First-principles data

Crystal; Symmetry; Theory; Bulk elastic modulus [GPa]; observed
SrBePF; P4/nmm; r²SCAN; 74; -
BiGaTe2; R3m; r²SCAN+rVV10; 25; -
Ra7Ca2Mn3V2O20; R-3m; r²SCAN+U; 91; -
FeGd3O6; No. 36; r²SCAN+U; 143; -
perovskite-type Rh3YB; No. 221; r²SCAN; 194; -
Hg4I7Br; No. 2; r²SCAN+rVV10; 15; -
AcNiSn; Pnma; r²SCAN; 63; -
NbTi7N8; No. 225; r²SCAN+rVV10; 306; -
LiCN5H2; No. 14; r²SCAN+rVV10; 30; -
Al2Y6SiS14; No. 143; r²SCAN; 67; -
half-Heusler RhThSb; -; r²SCAN; 120; -
Cr3In2O8; No. 12; r²SCAN+rVV10; 193; -
SnSc3Te2; No. 71; r²SCAN+rVV10; 67; -
Sn2Be2AsP3; No. 5; r²SCAN; 76; -
ZnCuAgSiTeS3; No. 1; r²SCAN; 67; -
Zn3TeSe2; No. 44; r²SCAN+rVV10; 62; -
Mn4FeGa; C2/m; r²SCAN; 99; -
YB; No. 166; r²SCAN+rVV10; 84; -
WRh4Zn3; P4/mmm; r²SCAN; 222; -
ReW2Ti; No. 216; r²SCAN; 285; -
Hg2TeS; R3m; r²SCAN+rVV10; 47; -
BaPb2O2Te; P21/m; r²SCAN+rVV10; 31; -
alpha-GeTe; R3m; r²SCAN+rVV10; 37; bulk modulus 36.7 GPa (resonant ultrasound spectroscopy at room temperature)
alpha-MoNiO4; -; r²SCAN; 142; -
In7ScN8; No. 8; r²SCAN; 141; -
Ir3Hf2Sc; No. 123; r²SCAN; 194; -
Al3Rh4Li; No. 139; r²SCAN; 188; -
MnLa16O16Se3S8; No. 42; r²SCAN; 84; -
YAgGe; P-62m; r²SCAN; 91; -
Zn3Pd5Sr4; No. 187; r²SCAN; 56; -
Ni4Bi3LaO12; No. 1; r²SCAN+U; 136; -
Al2CuAgO4; No. 187; r²SCAN; 181; -